First-principles data

We ran CHGNet 0.3.0 (machine-learned potential) on F6 Mn1 Na1 V1 (P4_2nm) (+0.5% equibiaxial strain in (001)) and found that its volume is 13.5 Å³/atom.

When Co1 Ni1 Si4 (R-3m) ([1-100] axis strained uniaxially by +0.5%) is calculated with SevenNet-0 (machine-learned potential), the volume is 13.1 Å³/atom.

When S1 Sn2 Te1 (P4/mmm) (under 0.5 GPa) is calculated with RPBE, the volume is 29.9 Å³/atom.

We ran MACE-MPA-0 (machine-learned potential) on Hf2SnSiO8 (Immm) and found that its volume is 11.4 Å³/atom.

We ran GFN1-xTB (tight binding) on Ge1 Si3 (P-6m2) and found that its volume is 22.6 Å³/atom.

We ran DFT-PBEsol on Bi1 O6 Ru1 Ti2 (R3) and found that its volume is 11.3 Å³/atom.

When Ge7 Si3 (R3m) (+1.6% equibiaxial strain in (10-10)) is calculated with GFN1-xTB (tight binding), the volume is 24.1 Å³/atom.

We ran DFT-r2SCAN on Co1 Ni3 Si8 (Cmmm) and found that its volume is 12.8 Å³/atom.

When antifluorite dipotassium telluride is calculated with DFT-PBE, the volume is 46.6 Å³/atom. Experimentally, it has a volume of 45.15 Å³/atom (diffraction).

When N5 Nb3 Ta1 V1 (Cm) (-2.4% equibiaxial strain in (001)) is calculated with PET-OMat-S (machine-learned potential), the volume is 10.3 Å³/atom.

When Na3CuO3 (P42/mnm) (-1.5% biaxial strain in the (110) plane) is calculated with SevenNet-0 (machine-learned potential), the volume is 13.4 Å³/atom. In the lab, unstrained Na3CuO3 (Cmce) shows a volume of 12.85 Å³/atom (diffraction).

When C5 Si4 Sn1 (R3m) ([0001] axis strained uniaxially by +1.6%) is calculated with MACE-MPA-0 (machine-learned potential), the volume is 11.8 Å³/atom.

We ran DFT-PBEsol on Al5 Ga3 N8 (P3m1) (P3m1 configuration, 25% heteroatomic pairs) and found that its volume is 10.8 Å³/atom.

We ran revPBE+D3(BJ) on sinoite (disilicon dinitride oxide) (+0.5% equibiaxial strain in (001)) and found that its volume is 11.7 Å³/atom. In experiments on unstrained Si2N2O (Cmc21), the volume is 11.82 Å³/atom (diffraction).

When In1 Nb1 S4 (Cmmm) (under 8 GPa) is calculated with DFT-PBEsol, the volume is 20.3 Å³/atom.

We ran DFT-PBE on Hg1 Ni1 Si4 (P4/mmm) (under 6 GPa) and found that its volume is 16.2 Å³/atom.

When Ga2 H2 Pb1 (P-3m1) is calculated with PET-OMat-S (machine-learned potential), the volume is 16.3 Å³/atom.

When I1 Mn2 P1 (P-6m2) is calculated with PBE+D2 (remark: not the ground state), the volume is 18.3 Å³/atom.

When C5 Hf2 Zr3 (R-3m) (+0.5% equibiaxial strain in (10-10)) is calculated with PET-OMat-S (machine-learned potential), the volume is 12.9 Å³/atom.

We ran DFT-PBEsol on Fe4 Ge7 Sn1 (Amm2) and found that its volume is 14.3 Å³/atom.

When Re2 S7 Se1 Sn2 (P3m1) (+1% equibiaxial strain in (0001)) is calculated with PBE+D3(BJ), the volume is 20.3 Å³/atom.

When S3 Se1 W2 (P3m1) is calculated with vdW-DF-C09, the volume is 18.1 Å³/atom.

When S1 Sb2 Te2 (R3m) is calculated with PBE+D3(BJ), the volume is 28.5 Å³/atom.

When In1 Ni2 Sb1 (Pmn2_1) ([010] axis strained uniaxially by -0.75%) is calculated with DFT-PBE, the volume is 17.1 Å³/atom.

We ran non-SCC DFTB (tight binding) on stishovite (SiO2) (P42/mnm) (+3% uniaxial strain along [110]) and found that its volume is 7.6 Å³/atom. In the lab, unstrained SiO2 (P42/mnm) shows a volume of 7.75 Å³/atom (diffraction).

We ran DFT-PBE on Co1 Ta2 (I4/mcm) (-2% equibiaxial strain in (001)) and found that its volume is 15.2 Å³/atom. Experiment gives unstrained Co1 Ta2 (I4/mcm) a volume of 15.49 Å³/atom (diffraction).

We ran DFT (LDA) on SnSiO4 (C2) and found that its volume is 17.3 Å³/atom.

We ran PET-OMAD-S (machine-learned potential) on Al8 Cu1 Rh2 Ti1 (Cmmm) and found that its volume is 17.2 Å³/atom.

We ran SevenNet-0 (machine-learned potential) on TiTaCo6 (P4/mmm) (-3% uniaxial strain along [100]) and found that its volume is 11.8 Å³/atom.

We ran DFT-PBE on TiWCo4 (F-43m) and found that its volume is 12.1 Å³/atom.

We ran r2SCAN+D3(BJ) on InGaAl2N4 (P-42m) (+1% biaxial strain in the (001) plane) and found that its volume is 11.9 Å³/atom.

When rodolicoite (iron(III) phosphate) is calculated with DFT-r2SCAN (remark: not the ground state), the volume is 13.8 Å³/atom. In the lab, it shows a volume of 13.94 Å³/atom (diffraction).